First-principles data

Q: What does DFT (PBEsol) give for Al$_{3}$Sc$_{2}$YN$_{6}$ [Cm]?
A: The enthalpy of formation is -1.39 eV/atom.

Experiment gives Si3N4 (Fd-3m) a formation enthalpy of -776 kJ/mol (powder, oxide melt drop solution calorimetry).
Task: estimate the PET-OMAD-S (machine-learned potential) result for gamma-Si$_{3}$N$_{4}$.
Answer: enthalpy of formation -1.18 eV/atom

Task: estimate the PET-OMat-S (machine-learned potential) result for ZrGeSi [C2/c].
Answer: enthalpy of formation -0.55 eV/atom

Q: What does PBE+U give for EuAu2B2 [Fddd]?
A: The enthalpy of formation is 0.09 eV/atom.

Q: What does PET-MAD-S 1.6 (machine-learned potential) give for InGaAl2Sb4 [Pm]?
A: The enthalpy of formation is -0.23 eV/atom.

Task: estimate the r2SCAN meta-GGA result for LaZrNO2 [Pmma].
Answer: enthalpy of formation -2.98 eV/atom

Task: estimate the PET-OMat-S (machine-learned potential) result for RbPbI2Br [Pmmm] (started as P21/m).
Answer: enthalpy of formation -1.16 eV/atom

As measured, HfC (NaCl type, Fm-3m) has a formation enthalpy of -219 kJ/mol.
Q: What does rSCAN give for HfC [P6$_{3}$mc] (started as P63mc (form 1)) (remark: doubtful: it includes the strain energy of another functional's geometry)?
A: The enthalpy of formation is -0.62 eV/atom.

Task: estimate the PET-OMAD-S (machine-learned potential) result for HgPbSTe [R3m].
Answer: enthalpy of formation -0.13 eV/atom

Q: What does rSCAN give for GaFe$_{3}$C [Pm-3m] (spins ferromagnetic) (remark: doubtful: it includes the strain energy of another functional's geometry)?
A: The enthalpy of formation is 0.11 eV/atom.

Q: What does DFT-LDA give for W3MoSe4Te4 [Pm] (remark: doubtful: it includes the strain energy of another functional's geometry)?
A: The enthalpy of formation is -0.37 eV/atom.

Task: estimate the r2SCAN meta-GGA result for Zn$_{2}$Pb$_{3}$SeTe$_{4}$ [C2/m].
Answer: enthalpy of formation -0.43 eV/atom

Task: estimate the DFT (PBEsol) result for Zn$_{3}$Mg$_{3}$S$_{4}$Se$_{2}$ [Cm].
Answer: enthalpy of formation -0.93 eV/atom

Q: What does rSCAN give for TiPbSr$_{2}$O$_{6}$ [P4mm] (remark: doubtful: it includes the strain energy of another functional's geometry)?
A: The enthalpy of formation is -2.64 eV/atom.

Q: What does DFT (PBE) give for W$_{3}$TiSi$_{8}$ [Immm]?
A: The enthalpy of formation is -0.37 eV/atom.

Task: estimate the DFT-LDA result for SnPbSSe [Amm2] (remark: doubtful: it includes the strain energy of another functional's geometry).
Answer: enthalpy of formation -0.47 eV/atom

Q: What does DFT (PBE) give for MoVTe4 [P-6m2] (remark: doubtful: it includes the strain energy of another functional's geometry)?
A: The enthalpy of formation is -0.30 eV/atom.

Q: What does MACE-MPA-0 (machine-learned potential) give for ZrMg$_{2}$O$_{4}$ [Imma]?
A: The enthalpy of formation is -3.07 eV/atom.

Q: What does PET-MAD-S 1.6 (machine-learned potential) give for In4GaAlAs6 [#8]?
A: The enthalpy of formation is -0.41 eV/atom.

Q: What does DFT (PBE) give for Cd$_{2}$OTe [P3m1] (remark: doubtful)?
A: The enthalpy of formation is -0.50 eV/atom.

Q: What does WC give for Cu2GaAlO4 [P-3m1] (remark: doubtful: it includes the strain energy of another functional's geometry)?
A: The enthalpy of formation is -1.72 eV/atom.

Task: estimate the MACE-MPA-0 (machine-learned potential) result for OsPAs [Pmn21].
Answer: enthalpy of formation -0.38 eV/atom

Task: estimate the DFT (PBE) result for W$_{5}$Hf$_{2}$N$_{7}$ [C2/m] (remark: doubtful).
Answer: enthalpy of formation -0.37 eV/atom

Q: What does rVV10 give for Zr3Si4C3Ge4 [R3m]?
A: The enthalpy of formation is 0.20 eV/atom.

Task: estimate the PET-OMat-S (machine-learned potential) result for Al$_{4}$In$_{2}$PAs$_{5}$ [P3m1].
Answer: enthalpy of formation -0.14 eV/atom

Task: estimate the SevenNet-0 (machine-learned potential) result for BaCuF$_{3}$ [Pm-3m].
Answer: enthalpy of formation -2.57 eV/atom

When RbBr (Fm-3m) is measured, the formation enthalpy is -389.2 kJ/mol (298 K).
Task: estimate the DFT (PBE) result for CsCl-type RbBr [Pm-3m].
Answer: enthalpy of formation -1.79 eV/atom

Experimentally, ZnTe (F-43m) has a formation enthalpy of -119.2 kJ/mol (zincblende, 298 K).
Task: estimate the DFT (PBE) result for ZnTe [F-43m].
Answer: enthalpy of formation -0.47 eV/atom

Task: estimate the DFT-LDA result for SnPb [R-3m].
Answer: enthalpy of formation 0.02 eV/atom

Task: estimate the SevenNet-l3i5 (machine-learned potential) result for IrTiSi$_{4}$ [Amm2].
Answer: enthalpy of formation -0.44 eV/atom

Q: What does DFT (PBE) give for CdSbScS$_{4}$ [I-4] (remark: doubtful: it includes the strain energy of another functional's geometry)?
A: The enthalpy of formation is -0.78 eV/atom.

Q: What does DFT-LDA give for Hf$_{4}$S$_{7}$Se [R3m] (remark: doubtful: it includes the strain energy of another functional's geometry)?
A: The enthalpy of formation is -1.64 eV/atom.